1. Ca2AgAl7 (C222, orthorhombic): DFT-PBEsol lattice constant a 5.974 Å, lattice constant b 5.989 Å, lattice constant c 11.39 Å
2. La2Ni2In (P4/mbm, tetragonal): DFT-r2SCAN lattice constant a 7.627 Å, lattice constant c 3.868 Å, density 7.528 g/cm³, mean distance to the nearest neighbour 2.799 Å, shortest distance between two atoms 2.535 Å; vs lab value: a = 7.645, c = 3.891 Å (tetragonal Mo2FeB2 type, single crystal, powder XRD)
3. Zr2NbTe6 (C2/m, monoclinic): r²SCAN+D3(BJ) lattice constant a 17.87 Å, lattice constant b 3.858 Å, lattice constant c 8.316 Å, density 6.375 g/cm³, mean distance to the nearest neighbour 2.852 Å, β of the conventional cell 109.0 °
4. RbCaH2F (P4/mmm): DFT-r2SCAN lattice constant a 4.488 Å, lattice constant c 4.483 Å
5. La2Pt3As (Fmmm, orthorhombic), point defect Bi_As, 1/6 substitution: DFT-r2SCAN lattice constant a 8.076 Å, lattice constant b 8.912 Å, lattice constant c 15.44 Å, mean distance from the doped site to its 3 nearest neighbours 2.703 Å, change in volume per atom 1.590 %
6. FrK2NbO4 (I-42m, tetragonal): DFT-HSE06 lattice constant a 6.527 Å, lattice constant c 8.405 Å, density 4.250 g/cm³, mean distance to the nearest neighbour 2.227 Å, shortest distance between two atoms 1.848 Å
7. PdNi2AuIn6 (Pm, monoclinic): DFT-r2SCAN lattice constant a 5.482 Å, lattice constant b 4.513 Å, lattice constant c 7.850 Å, density 9.488 g/cm³, mean distance to the nearest neighbour 2.708 Å, β of the conventional cell 90.68 °
8. Bi2Te3-type indium sesquitelluride, point defect Cd_In, 1/14 substitution: r²SCAN+D3(BJ) lattice constant a 4.282 Å, lattice constant c 28.87 Å, mean distance from the doped site to its 6 nearest neighbours 3.028 Å, change in volume per atom -0.940 %
9. NaC2O2 (P21/c): DFT-r2SCAN lattice constant a 3.475 Å, lattice constant b 6.790 Å, lattice constant c 10.27 Å; vs lab value: a = 3.493, b = 6.815, c = 10.352 Å (295 K, X-ray powder diffraction, on the paper's own axes)
10. Ca2In8Ga (Cmmm, orthorhombic): DFT-r2SCAN lattice constant a 6.729 Å, lattice constant b 6.770 Å, lattice constant c 12.47 Å
11. Mg4Pt2PdAg (R-3m, rhombohedral): DFT-r2SCAN lattice constant a 4.494 Å, lattice constant c 22.05 Å
12. Ca2LaAl9 (R-3m, rhombohedral), point defect Sr_Ca, 1/8 substitution: DFT-r2SCAN lattice constant a 5.667 Å, lattice constant c 26.71 Å, mean distance from the doped site to its 16 nearest neighbours 3.397 Å, change in volume per atom 0.692 %
13. Y4Sc3InN8 (Imm2, orthorhombic), point defect Ca_Y (site 2 of 4), 1/8 substitution: DFT-r2SCAN lattice constant a 4.733 Å, lattice constant b 4.749 Å, lattice constant c 18.88 Å, mean distance from the doped site to its 6 nearest neighbours 2.415 Å, change in volume per atom -0.086 %
14. CaCu2O3 (Pmmn, orthorhombic), point defect Li_Ca, 1/8 substitution: DFT-r2SCAN lattice constant a 4.015 Å, lattice constant b 10.09 Å, lattice constant c 3.517 Å, mean distance from the doped site to its 6 nearest neighbours 2.271 Å, change in volume per atom -2.342 %
15. Rb2PoBr6 (Fm-3m), Te substituting for Po, 1 in 4: DFT-r2SCAN lattice constant a 10.94 Å, mean distance from the doped site to its 6 nearest neighbours 2.714 Å, change in volume per atom -0.692 %
16. Ti3Mo3Ge2Si (P31m, trigonal): DFT-r2SCAN lattice constant a 6.993 Å, lattice constant c 3.273 Å
17. Mn3FeS6 (R-3, rhombohedral): DFT-r2SCAN lattice constant a 6.062 Å, lattice constant c 16.71 Å
18. InAl5P2As4 (Pm, monoclinic): DFT-r2SCAN lattice constant a 6.954 Å, lattice constant b 4.012 Å, lattice constant c 9.852 Å
19. MgTl2SnTe4 (I-42m): DFT-r2SCAN lattice constant a 8.659 Å, lattice constant c 7.207 Å
20. Fe2Ga2S5, point defect Al_Fe in a sheet, 1/8 substitution: DFT-r2SCAN (remark: not the ground state) lattice constant a 3.641 Å, height between the outermost atoms 11.84 Å, mean distance from the doped site to its 7 nearest neighbours 2.525 Å, change in area per atom 7.067 %
21. AgC4NH3I (P-1), Ga substituting for C (site 3 of 4), 1 in 16: r²SCAN+D3(BJ) lattice constant a 4.526 Å, lattice constant b 8.060 Å, lattice constant c 9.402 Å, mean distance from the doped site to its nearest neighbour 1.527 Å, change in volume per atom 1.037 %
22. In3Ga2AlGeSb5 (Fmm2, orthorhombic), large pair separation: DFT-r2SCAN lattice constant a 8.795 Å, lattice constant b 8.810 Å, lattice constant c 38.26 Å, shortest distance between the two Ge atoms 6.863 Å
23. V4Au2CN (P-3m1, trigonal): DFT-r2SCAN lattice constant a 2.934 Å, lattice constant c 13.17 Å
24. LiAuP2 (C2/m, monoclinic), point defect Sb_P, 3.12% Sb-doped: DFT-HSE06 lattice constant a 9.271 Å, lattice constant b 3.279 Å, lattice constant c 5.739 Å, mean distance from the doped site to its 6 nearest neighbours 2.705 Å, change in volume per atom 0.989 %